Computed values

optB88-vdW gives Ga1 In3 Pt10 Y2 (Amm2) a density of states within about 0.4 eV of the Fermi level of 0.287 states/eV per atom. vdW-DF3-opt1 predicts that BaNiPb2 (Cmcm) (+1% uniaxial strain along [100]) has a density of states within about 0.2 eV of the Fermi level of 0.706 states/eV per atom. HSE06 predicts that Y6IrO12 (R-3) (+1.5% uniaxial strain along [0001]) has a magnetic moment of 0.2 μB per atom. r2SCAN+rVV10 predicts that As1 Ni1 Pt5 (P4/mmm) has a density of states within about 0.4 eV of the Fermi level of 0.826 states/eV per atom and a largest spin moment on one atom of 1.173 μB. r²SCAN gives Mg1 Mn1 Rh2 (Fm-3m) (remark: not the ground state) a volume of 14 Å³ per atom. In experiments on C10H22 (P-1), a = 4.174, b = 4.724, c = 13.507 Å (150 K, on the paper's own axes). HSE06+D3 predicts that C10H22 (P-1) has a lattice constant a of 4.070 Å, a lattice constant b of 4.565 Å, a lattice constant c of 13.39 Å, a density of 0.993 g/cm³, a mean distance to the nearest neighbour of 1.095 Å and a shortest distance from H to its first shell of neighbours of 1.091 Å. r2SCAN+D3(BJ) predicts that C7H5P (Pc) (on the lattice of C7H5As) has a bulk modulus of 6 GPa. B1WC gives Al3 In1 Te4 (P6_3mc) a calculated band gap of 1.5 eV. SCAN gives B2 Ga2 N5 Y1 (R3m) a calculated smallest direct gap of 1.890 eV. GGA-PBEsol predicts that Sr2BiNbO6 (C2/m) has a mean distance from the Sr site to its 5 nearest neighbours of 2.541 Å. r²SCAN gives Al1 B2 Ga2 N5 (Imm2) (+1.8% shear deformation between [010] and [001]) a mean distance to the nearest neighbour of 1.691 Å, a shortest distance from Ga to its first shell of neighbours of 1.901 Å and a longest distance from Ga to its first shell of neighbours of 1.937 Å. r²SCAN predicts that Ga6IrTeSe (P-6) (remark: doubtful) has a density of states within about 0.4 eV of the Fermi level of 0.303 states/eV per atom. In experiments on AlN (zincblende, F-43m) at ambient pressure, the band gap is 5.34 eV. GGA-PBEsol predicts that zinc-blende AlN (under 12 GPa) has a calculated band gap of 3.2 eV. GGA-PBEsol predicts that Ni1 Rh1 Sc1 Sn1 (I-4m2) (constrained to the ScRhPtSn lattice) has a mean Fermi velocity of 2.094 10⁵ m/s and a largest spin moment on one atom of 0.000 μB. MACE-MPA-0 (machine-learned potential) predicts that Ag2 Cd1 O4 Si1 (I-4) has a lowest optical phonon at the zone centre (negative if imaginary) of 12.73 cm⁻¹. GGA-PBEsol predicts that Cr1 Li1 Se2 (R-3m) has a magnetic moment of 0.8 μB per atom.